Crystal  Symmetry  System  Functional  Remark  Magnetic moment per atom [μB per atom]  experiment
intermetallic CoPtCu  P3m1, no. 156  +1.6% biaxial strain in the (0001) plane, other dimensions held  DFT-LDA  -  0.6  -
MnPt3O8 (manganese platinum oxide)  C2/m, no. 12  +0.75% biaxial strain in the (001) plane  DFT (PBE)  -  0.3  -
intermetallic CoPdCu  P-3m1, no. 164  -  DFT (PBE)  -  0.6  -
MoSn2S6 (molybdenum tin sulfide)  C2/m, no. 12  +1% uniaxial strain along [100]  rev-vdW-DF2  -  0.1  -
Ba2HfMnO6 (barium hafnium manganese oxide)  P4/mmm, no. 123  -  DFT (PBEsol)  not the ground state  0.3  -
HfTiV2O8  Pm  +2.4% biaxial strain in the (010) plane  DFT (PBEsol)  -  0.2  -
AgCrSe2 (silver chromium selenide)  R3m, no. 160  spins alternating (0001) planes  mBJ  -  0.0  AgCrSe2 (hexagonal delafossite-type, polar R3m): saturation moment per atom = 0.7 μB (single crystal, in a saturating field, pulsed-field magnetization)
CsErSe4  P4/nbm  -  DFT (PBEsol)  not the ground state  0.5  -
Li5Ni2Mn5O12  C2  -  DFT (r2SCAN)  -  1.0  -
Y2MnCoO6 (yttrium manganese cobalt oxide)  P-6m2, no. 187  +2% biaxial strain in the (11-20) plane  DFT (r2SCAN)  not the ground state  0.8  -
intermetallic CoAg  P-6m2, no. 187  -  DFT (PBEsol)  -  0.9  -
MgMnTe2 (magnesium manganese telluride)  P-3m1, no. 164  -  DFT (PBEsol)  not the ground state  1.2  -
RuNbO4 (ruthenium niobium oxide)  Cmmm, no. 65  +2.25% shear strain between [001] and [010]  DFT (r2SCAN)  -  0.2  -
Fe3Si  Fm-3m  -  DFT (PBEsol)  -  1.2  saturation moment per atom = 1.2 μB (saturation magnetization)
intermetallic Co2Pd  I4/mcm, no. 140  -  vdW-DF-C09  -  1.3  -
intermetallic Mo3Co  Pm-3n, no. 223  -  vdW-DF-C09  -  0.2  -
Na2NiTiO4 (sodium nickel titanium oxide)  P2/m, no. 10  +0.75% biaxial strain in the (100) plane  RPBE+U  -  0.2  -
bcc Fe  -  -  WC  -  2.1  saturation moment per atom = 2.2 μB (bcc, 0 K)
Mn2SbPSe6  R3, no. 146  +2.4% biaxial strain in the (0001) plane, other dimensions held  rVV10  -  0.8  -
rocksalt CrN  Fm-3m, no. 225  -  DFT (PBEsol)  not the ground state  0.9  -
intermetallic PdCo3  P4/mmm, no. 123  -  DFT (PBEsol)  -  1.4  -
intermetallic RhCo  P-6m2, no. 187  -  DFT (r2SCAN)  -  1.4  -
intermetallic Ta3Cr3Ga2  Pmm2, no. 25  -  DFT (r2SCAN)  doubtful  0.0  -
intermetallic FeCoPtNi  Pmm2, no. 25  -1.6% uniaxial strain along [010]  vdW-DF-C09  -  1.4  unstrained FeCoPtNi (alloy, Fm-3m): saturation moment per atom = 1.452 μB (50 K, isothermal magnetization)
NaCl-type TbN  -  -  revTPSS  -  3.0  saturation moment per atom = 3.15 μB (0 K)
CoCl2  C2/m  -  DFT-LDA  -  0.0  -
Ca2FeO3Cl  -  isolated sheet, +2% biaxial strain in its plane  PW91  -  0.6  -
Cs2Mn6O13 (cesium manganese oxide)  C2/m, no. 12  -  DFT (r2SCAN)  -  0.9  -
FeSbS4  Cm  +6.75% shear strain between [010] and [001]  DFT-LDA  -  0.0  -
Ba2TiRuO6  P4/mmm  +1.5% biaxial strain in the (100) plane, other dimensions held  rSCAN  doubtful  0.0  -
intermetallic SrNi2Ag6In3  P6/mmm, no. 191  -  DFT (PBE)  -  0.0  -
SrIrCoAs2 (strontium iridium cobalt arsenide)  P3221, no. 154  -  DFT (PBE)  -  0.0  -